[DFT (PBEsol)] CsHTe (space group P2_1/m, #11): softest optical mode frequency at q = 0 (negative if unstable) = 14.37 cm-1, average high-frequency dielectric constant = 3.550, orientationally averaged refractive index in the long-wavelength limit = 1.884
[PET-MAD-S 1.6 (machine-learned potential)] WCa3O6 (space group Fm-3m, #225), P = 3 GPa: volume = 13.3 Å^3/atom; vs measured: WCa3O6 (P21/c) at ambient pressure: volume 12.91 Å³/atom (diffraction)
[DFT (PBEsol)] Ga5InP6 (space group Pmm2, #25), +0.75% shear, axes [100] and [010]: average nearest-neighbor distance = 2.367 Å, shortest bond length from In to its first coordination sphere = 2.497 Å, longest In bond length in the first coordination shell = 2.521 Å
[HSE06 hybrid DFT] AlCaCl6 (space group Fm-3m, #225): D(E) averaged from about 0.2 eV below to about 0.2 eV above EF = 0.899 states/eV per atom